Calculated properties

Task: estimate the DFT (PBEsol) result for AlMg₂Ti in P4/mmm.
Answer: volume 18 Å³ per atom

Task: estimate the rVV10 result for carbon dioxide in P4₂/mnm (remark: doubtful: two programs disagree under rVV10).
Answer: volume 14 Å³ per atom
In experiments on CO2 (Pa-3), the volume is 14.82 Å³/atom (150 K, diffraction).

Q: What does DFT (PBEsol) give for FNiO₃Sr₂ in P4/nmm?
A: The volume is 13 Å³ per atom.

Q: What does HSE06 hybrid DFT give for Ga7AsSb6 in I-4m2?
A: The volume is 28 Å³ per atom.